At the r2SCAN+rVV10 level, the (103) surface of tetragonal KCuZnTe₂ (potassium copper zinc telluride) in I4̄m2, #119 (remark: may be polar) shows a surface energy of 0.33 J/m^2.
According to r2SCAN, hexagonal intermetallic CaCu₃Al₂ in P6/mmm, #191 has an incompressibility of 92 GPa.
According to r2SCAN+rVV10, rhombohedral Sr₂IrSi (strontium iridium silicide) in R3m, #160 has a volume of 31.0 Å³/atom.
At the PBEsol level, hexagonal Co₂AsTe₂ in P6₃/mmc, #194 shows a magnetic moment per atom of 0.00 μB per atom.
At the r2SCAN level, the (102) surface of tetragonal ZnBeSe₂ (zinc beryllium selenide) in I4̄2d, #122 shows a surface energy of 0.48 J/m^2.
According to HSE06, monoclinic HfNF in P2₁/c, #14 has a heat of formation of -2.70 eV per atom.
At the r2SCAN level, orthorhombic ScPtSi₂ (scandium platinum silicide) in Pnma, #62 shows a heat of formation of -0.90 eV per atom.
According to r2SCAN+rVV10, the (010) surface of Ni2Ir in Immm has a workfunction of 4.69 eV.
According to r2SCAN, the (0001) surface of hexagonal intermetallic Li₃LaPt₂ in P6/mmm, #191 (slab: large) has a ΔE_H* (r2SCAN) of -0.79 eV.
At the r2SCAN level, the (31-2) surface of Sc4ZrO in C2/m (remark: on (31−2), next to Sc and Zr) shows a dissociative chemisorption energy of H₂ with fragments on neighbouring sites at the r²SCAN level of -1.99 eV.
According to HSE06, boron subarsenide (B₆As) has a calculated Eg (direct) of 3.55 eV. Measurements on B6As (R-3m) find a smallest direct gap of 3.46 eV (film, room-temperature spectroscopic ellipsometry).
According to r2SCAN+rVV10, the (0001) surface of hexagonal intermetallic SrAl₅ in P6/mmm, #191 has a surface energy of 1.03 J/m^2.
At the r2SCAN level, the (010) surface of orthorhombic intermetallic CaPt in Cmcm, #63 shows a surface energy of 0.69 J/m^2.
At the r2SCAN, against HSE06's band edges level, germanium substituting for selenium in monoclinic Ga₂Se₃ shows a donor ionization energy of 2.09 eV, an EA − EV of 1.43 eV, a distance of the deepest charge transition level from the closer band edge of 0.67 eV, a peak emission energy Eem of the defect of 0.94 eV and a classical capture barrier of 0.45 eV.
According to r2SCAN, Zr2NiCu in P21/m has a mean formation energy of a set of vacancies of 1.67 eV.
According to r2SCAN, triclinic YBi₁₅Nb₁₆O₆₄ (yttrium bismuth niobium oxide) in P1, #1 has a volume of 13.7 Å³/atom.
At the r2SCAN level, orthorhombic Cs₂AgTaSe₄ (cesium silver tantalum selenide) in Fddd, #70 shows an incompressibility of 15 GPa.
At the r2SCAN level, a neutral oxygen monovacancy in monoclinic RbBiO₂ (rubidium bismuth oxide) in C2/c, #15 (in the oxygen-rich limit) shows a defect formation energy of 3.39 eV.
According to r2SCAN+rVV10, stannite-type GaZn₂CuS₄ has a heat of formation of -0.84 eV per atom.
At the r2SCAN level, cubic Ca₆HfS₈ (calcium hafnium sulfide) in Fm3̄m, #225 shows a density of 3.12 g/cc, a decomposition energy ΔEd (compound minus competing phases) of -8 meV per atom and an E_coh of 5.17 eV per atom.
According to r2SCAN+rVV10, monoclinic Cu₂BeSnTe₄ (copper beryllium tin telluride) in Pc, #7 has an incompressibility of 56 GPa.
At the r2SCAN+rVV10 level, hexagonal Hf₉Re₄O₃ (hafnium rhenium oxide) in P6₃/mmc, #194 shows a shear modulus μ of 98 GPa and a Young's modulus E of 254 GPa.
At the r2SCAN level, orthorhombic intermetallic Os₂Pt in Cmcm, #63 shows a heat of formation of 0.13 eV per atom.
At the PET-MAD, by classical dynamics at 300 K level, Pt2Ga2Al in P-3m1 (temperature: 1600) shows a linear thermal expansivity at 300 K by molecular dynamics using a universal machine-learned force field of 12.6 ppm/°C.
According to r2SCAN, cubic NiIrSi (nickel iridium silicide) in F4̄3m, #216 has a magnetic moment per atom of 0.00 μB per atom.
According to PBEsol, the (211) surface of cubic Ti₄Hg₂N (titanium mercury nitride) in Fd3̄m, #227 has a surface energy of 1.46 J/m^2.
At the r2SCAN+rVV10 level, cubic intermetallic Mn₅Co₃ in Im3̄m, #229 shows an incompressibility of 157 GPa.
At the r2SCAN+rVV10 level, orthorhombic Sc₆SiS₄ in Cmcm, #63 shows a heat of formation of -1.76 eV per atom.
According to r2SCAN, a single iron impurity atom in monoclinic intermetallic La₂₈FePd₁₁ in Cm, #8 has a dopant heat of solution ΔH_sol of 0.64 eV, an enthalpy of solution of the dopant at saturation of 0.64 eV and an impurity relaxation volume Ω_rel of -2.1 Å³.
At the r2SCAN+rVV10 level, triclinic Au₈MnCs₈I₁₅Br₈ in P1, #1 shows a density of 5.67 g/cc, a decomposition energy ΔEd (compound minus competing phases) of 59 meV per atom, an E_coh of 2.75 eV per atom and a density of states at the Fermi level of 0.12 per eV per atom.
At the r2SCAN+rVV10 level, the (100) surface of tetragonal KAlTe₂ (potassium aluminum telluride) in I4/mcm, #140 shows a surface energy of 0.31 J/m^2.
According to r2SCAN, monoclinic MnB₄ (manganese boride) in P2₁/c, #14 (non-spin-polarized) has a volume of 7.2 Å³/atom. As measured, MnB4 (C2/m) has a volume of 7.33 Å³/atom (diffraction).